Computed values

| formula | symmetry | method | bulk elastic modulus [GPa] | expt. |
|---|---|---|---|---|
| In₃AlO₆ (indium aluminum oxide) | R3, rhombohedral | MACE-MPA-0 (machine-learned potential) | 165 | - |
| InAl₂As₃ (indium aluminum arsenide) | P3m1, trigonal | PBE | 60 | - |
| C15 Laves phase BaPd₂ | Fd3̄m, cubic | PBEsol | 90 | - |
| KMgBiH₆ (potassium magnesium bismuth hydride) | P3m1, trigonal | r2SCAN | 10 | - |
| Mg3ZnO4 | Pm-3m | PBEsol | 165 | - |
| intermetallic LaBi | Fm3̄m, cubic | PBEsol | 53 | bulk modulus 52 GPa (rock salt (B1), powder, high-pressure synchrotron XRD) |
| Ba2NiWO6 | Fm-3m | PBEsol | 148 | - |
| 9R Li | - | MEAM (force field) | 14 | Li (Im-3m): bulk modulus 11.1 GPa (polycrystal, 295 K, ultrasonic pulse-echo) |
| Al₆PAs₅ | P3m1, trigonal | PBEsol | 75 | - |
| inverse perovskite Sc₃InN | - | PBE | 104 | - |
| HfTiGe₂Si₂ | F222, orthorhombic | PBE | 125 | - |
| Heusler Co2MnGa | Fm-3m | PBEsol | 219 | - |
| rock-salt NbC | - | r²SCAN+SOC | 313 | bulk modulus 320 GPa (298 K, isothermal) |
| HfNbTi2O8 | Cmm2 | PET-OMat-S (machine-learned potential) | 203 | - |
| Rb2ThF6 | P-62m | SevenNet-0 (machine-learned potential) | 41 | - |
| NaPSeTe | R3m, rhombohedral | PBEsol | 42 | - |
| cubic BaTiO₃ | Pm3̄m, cubic | rigid-ion Morse (force field) | 163 | bulk modulus 200 GPa (cubic perovskite) |
| MnFe4 | I4/mmm | PET-OMat-S (machine-learned potential) | 64 | - |
| Y₂Sc₂AlInSb₆ | P2/m, monoclinic | MACE-MPA-0 (machine-learned potential) | 55 | - |
| Hf₂S₃Se | P3m1, trigonal | LDA | 46 | - |
| TiWC (titanium tungsten carbide) | P3m1, trigonal | PET-OMAD-S (machine-learned potential) | 230 | - |
| CdZn2Se3 | P63mc | PBEsol | 59 | - |
| intermetallic PdAgSn₂Al₂ | P6̄m2, hexagonal | PET-OMat-S (machine-learned potential) | 65 | - |
| Hf4S5TeSe2 | Cm | PET-OMat-S (machine-learned potential) | 42 | - |
| MgZnSn₂O₆ (magnesium zinc tin oxide) | R3, rhombohedral | MACE-MPA-0 (machine-learned potential) | 147 | - |
| Ir | - | LDA | 407 | bulk modulus 370 GPa (polycrystal, 298 K) |
| intermetallic AgCuIn | P3m1, trigonal | MACE-MPA-0 (machine-learned potential) | 70 | - |
| wurtzite InN | P63mc | r2SCAN | 140 | bulk modulus 144 GPa (wurtzite, X-ray diffraction) |
| Mg₂SnSiO₆ | R3, rhombohedral | MACE-MPA-0+D3(BJ) (machine-learned potential) | 166 | - |
| Se | P3₁21, trigonal | PBE+D4 | 30 | bulk modulus 9.1 GPa (hexagonal, 298 K) |
| ScAlO₃ (scandium aluminum oxide) | Imma, orthorhombic | MACE-MPA-0 (machine-learned potential) | 183 | ScAlO3 (GdFeO3-type perovskite, Pnma): bulk modulus 218 GPa (isothermal, from high-pressure compression) |
| TiNbAlC (titanium niobium aluminum carbide) | P6̄m2, hexagonal | PET-MAD-S 1.6 (machine-learned potential) | 156 | TiNbAlC (alloy, P63/mmc): bulk modulus 183 GPa (synchrotron XRD in diamond anvil cell) |